{"formula": "Ba₂Bi₂S₇", "sg": "Imma", "xc": "r2SCAN", "mean atomic volume [A^3/atom]": 28.7}
{"formula": "tetragonal Si₂Y", "measured": "Si2Y (P6/mmm): volume = 17.71 Å³/atom (diffraction)", "xc": "PBEsol", "mean atomic volume [A^3/atom]": 18.7}
{"formula": "PdNi7Si8", "sg": "Cm", "case": "+1% biaxial strain in the (010) plane", "xc": "r2SCAN", "mean atomic volume [A^3/atom]": 12.3}
{"formula": "Se₅Sn₄Zn", "sg": "I4", "xc": "PET-OMat-S (machine-learned potential)", "mean atomic volume [A^3/atom]": 26.8}
{"formula": "C₁₂H₇NO₃", "sg": "P1̄", "case": "at 2 GPa", "measured": "C12H7NO3 (P-1) at ambient pressure: volume = 10.20 Å³/atom (293 K, diffraction)", "xc": "r2SCAN+D3(BJ)", "mean atomic volume [A^3/atom]": 8.7}
{"formula": "Na₂Se₄SnZn", "sg": "I4̄2m", "case": "I-42m order with 33% unlike pairs", "xc": "SOGGA", "mean atomic volume [A^3/atom]": 22.4}
{"formula": "Cd2HgSSe2", "sg": "P-3m1", "xc": "PBEsol", "mean atomic volume [A^3/atom]": 21.7}
{"formula": "C₈H₁₂O₄", "sg": "P1̄", "measured": "volume = 8.83 Å³/atom (296 K, diffraction)", "xc": "HSE06+D3(BJ)", "mean atomic volume [A^3/atom]": 8.1}
{"formula": "ordered Hf₀.₇₅Ti₀.₂₅O₂", "sg": "R3̄m", "case": "at 4 GPa", "xc": "r2SCAN", "mean atomic volume [A^3/atom]": 10.1}
{"formula": "Zn6SSe2Te3", "sg": "Pm", "xc": "PET-OMat-S (machine-learned potential)", "mean atomic volume [A^3/atom]": 25.8}
{"formula": "C₂Cl₄N₃P", "sg": "Cmcm", "case": "+1% biaxial strain in the (001) plane", "xc": "rev-vdW-DF2", "mean atomic volume [A^3/atom]": 19.6}
{"formula": "BiInS₂", "sg": "R3̄m", "case": "+0.8% biaxial strain in the (0001) plane", "xc": "MACE-MPA-0 (machine-learned potential)", "mean atomic volume [A^3/atom]": 26.4}
{"formula": "InSSbSe₂", "sg": "P3m1", "case": "-0.5% uniaxial strain along [11-20]", "xc": "LDA", "mean atomic volume [A^3/atom]": 23.8}
{"formula": "EuPt", "sg": "P63/mmc", "xc": "PBEsol", "mean atomic volume [A^3/atom]": 24.6}
{"formula": "Co₆InNi", "sg": "P4/mmm", "xc": "r2SCAN", "mean atomic volume [A^3/atom]": 12.1}
{"formula": "MnTe", "sg": "I4̄m2", "measured": "MnTe (P63/mmc): volume = 25.20 Å³/atom (diffraction)", "xc": "optB86b-vdW", "mean atomic volume [A^3/atom]": 29.7}